Within r2SCAN+rVV10, CsAcO2 (P4/nmm) is found to have a density ρ of 6.29 g/cm^3, a signed distance to the hull of all other phases (positive above) of 146 meV atom⁻¹ and a cohesive energy (E_coh) of 5.24 eV/atom.

Within r2SCAN+rVV10, the (102) face of chalcopyrite-type CuPN2 is found to have a surface energy σ of 1.93 J/m^2.

The (11-1) face of NiPt3Si4 (Pm) (spin polarisation off) was studied in r2SCAN, where its surface energy σ equals 1.39 J/m^2.

Within r2SCAN+U, ScRhMo2O8 (Immm) is found to have a magnetization M of 0.00 μ_B/atom.

Cs12Ag5BiCuTa5Te24 (F222) was studied in HSE06, where its theoretical band gap with SOC equals 0.88 eV.

The (001) face of Sr2HfTaO6 (P21/c) was studied in r2SCAN, where its surface energy σ equals 1.27 J/m^2.

Within r2SCAN+rVV10, In4SnBi2Te (I-42m) is found to have an atomic volume of 36.9 Å3/atom.

Within HSE06+D3, α-MoO3 (Pnma) is found to have an atomic volume of 12.6 Å3/atom. When MoO3 (Pnma) is measured, the volume is 12.69 Å³/atom (diffraction).

CaTh4(AsO4)6 (C2) was studied in r2SCAN, where its ΔHf equals -2.49 eV/atom.

Ti3Sn9O16 (C222) was studied in r2SCAN+U, where its ΔHf equals -2.08 eV/atom.

The (041) face of LaNi4Ru (Cmmm) was studied in r2SCAN, where its surface energy σ equals 1.89 J/m^2.

Within r2SCAN, RaAl4 (I4/mmm) is found to have a K0 of 52 GPa.

Within HSEsol, Ba23In16SnP32 (P2) (spin polarisation off) is found to have an atomic volume of 29.1 Å3/atom.

SrO (P63/mmc) was studied in a calculation of effective masses (r2SCAN on HSE06's structure, without spin-orbit coupling), where its magnitude of the exchange splitting of the conduction band edge equals 0.00 eV, its energy separation to the next conduction band at the CBM equals 3.74 eV, its minimum splitting between the top two valence bands near the VBM equals 0.20 eV, its minimum eigenvalue of the hole effective-mass tensor equals 0.47 mₑ, its hole effective mass in the heaviest direction equals 3.82 mₑ and its absolute VBM offset between spin channels equals 0.00 eV.

Within r2SCAN, Pt2TlIn (P-6m2) is found to have a shear modulus of elasticity of 31 GPa and a modulus of elasticity of 87 GPa.

K2Na2GaVN4 (P21/c) was studied in HSE06, where its theoretical band gap equals 2.82 eV.

The (132) face of monoclinic Cu6Sn5 was studied in RPBE, where its work function Φ equals 4.19 eV.

The (110) face of ZrSb2 (I4/mcm) was studied in PBEsol, where its surface energy σ equals 1.08 J/m^2.

Within r2SCAN, the (001) surface of ZrCu (Cmcm) is found to have a work function Φ of 3.87 eV.

Within r2SCAN, La2Ir2O7 (Pnnm) is found to have a shear modulus of elasticity of 69 GPa and a modulus of elasticity of 181 GPa.

Interstitial He in Lu3SiC (Cmcm) was studied in r2SCAN (remark: in a cell of 20 atoms), where its binding energy Eb of one inserted He atom equals -1.46 eV and its effective volume of one added helium atom equals 1.8 Å³.

K2Si4O9 (P63/m) was studied in HSEsol, where its theoretical band gap equals 6.63 eV.

pyrite-type PtBi2 (Pa-3) (spin polarisation off) was studied in r2SCAN+rVV10, where its shear modulus of elasticity equals 34.4 GPa and its modulus of elasticity equals 92.2 GPa.

Within r2SCAN+rVV10, TiSi6(BH4)4F24 (R3) is found to have a ΔHf of -2.04 eV/atom.

Within r2SCAN, Y3Zr3AuBi2 (P-62m) is found to have a density ρ of 8.14 g/cm^3, a signed distance to the hull of all other phases (positive above) of 116 meV atom⁻¹, a cohesive energy (E_coh) of 4.76 eV/atom and a density of states at the Fermi energy of 0.81 per eV per atom.

The (0001) surface of Ce2Os3Si (R-3m) was studied in r2SCAN, where its surface energy σ equals 1.55 J/m^2.

Within HSE06, AgAuSc2O4 (P-6m2) is found to have an atomic volume of 13.8 Å3/atom.

Ca3Sc2Ti3O12 (Ia-3d) was studied in HSE06, where its theoretical lowest direct bandgap equals 5.76 eV.

The (131) face of Sc2PtGe6 (Cmmm) was studied in r2SCAN, where its work function Φ equals 4.29 eV.

BiAlTeO6 (P312) was studied in r2SCAN, where its atomic volume equals 12.4 Å3/atom.

Within r2SCAN+rVV10, Rh2InGa (P4/mmm) is found to have a magnetization M of 0.00 μ_B/atom.

K2Ba3Hf2O5ClF5 (P4/nmm) was studied in r2SCAN+rVV10, where its electron density-of-states effective mass equals 0.92 mₑ, its DOS effective mass md* for holes equals 2.10 mₑ, its closest approach in energy of the next band to the lowest conduction band in the vicinity of the CBM equals 0.00 eV, its minimum directional electron effective mass equals 0.37 mₑ, its magnitude of the exchange splitting of the conduction band edge equals 0.00 eV and its energy separation to the next conduction band at the CBM equals 0.00 eV.